Computed values

Within r2SCAN+rVV10, tetragonal CrCu2Te4 [P-42m, No. 111] is found to have a largest magnetic moment from the spin density integrated over an atomic sphere of 2.23 μB.

triclinic C23H27BrO4 [P1, No. 1] was studied in r2SCAN+rVV10, where its elastic modulus c24 equals 3.8 GPa, its elastic modulus c25 equals 3.4 GPa, its elastic modulus c26 equals 2.3 GPa, its elastic modulus c34 equals 2.7 GPa, its elastic modulus c35 equals -2.0 GPa and its elastic modulus c36 equals -0.3 GPa.

orthorhombic SnPbO4 [Cmmm, No. 65] was studied in r2SCAN, where its enthalpy of formation equals -1.40 eV/atom.

Measurements on Zn4Dy8Ba5O21 (I4/m) find a volume of 14.36 Å³/atom (diffraction). Within r2SCAN, tetragonal Zn4Dy8Ba5O21 [I4/m, No. 87] is found to have a cell volume per atom of 14.2 Å³ per atom.

Within r2SCAN+rVV10, triclinic C13H5Cl4N2S [P-1, No. 2] is found to have a shear elastic modulus of 6.3 GPa, a modulus of elasticity in tension of 16.3 GPa, a lateral contraction ratio ν of 0.29, a crystal density of 1.87 g/cm³, a bulk modulus of elasticity of 12.1 GPa and a Ranganathan–Ostoja-Starzewski anisotropy index of 5.9.

Within r2SCAN, monoclinic Ga3AuCa2 [Cm, No. 8] is found to have a cell volume per atom of 21.1 Å³ per atom.

Within r2SCAN, monoclinic GaAgCa [C2/m, No. 12] is found to have a ħω_p (intraband, unscreened) of 4.09 eV, a lowest bare plasma energy over all polarisations of 3.15 eV, a lowest plasmon frequency of 11.28 eV, a −Re(ε)/Im(ε) at a wavelength of 633 nm of 0.37, a solar energy absorption of an opaque layer of 37 % and a T_lum (film thickness 10 nm) of 28 %.

Within r2SCAN, monoclinic Ru2Ca2Si2C [C2/m, No. 12] is found to have a plasma energy of 3.57 eV, a root mean square (RMS) electron velocity on the Fermi surface of 4.79 ×10⁵ m/s, a ρλ of 20.2 ×10⁻¹⁶ Ω m², a minimum plasma frequency of 2.02 eV, an ωp,max of 4.30 eV and a ρ × λ (best axis) of 13.9 ×10⁻¹⁶ Ω m².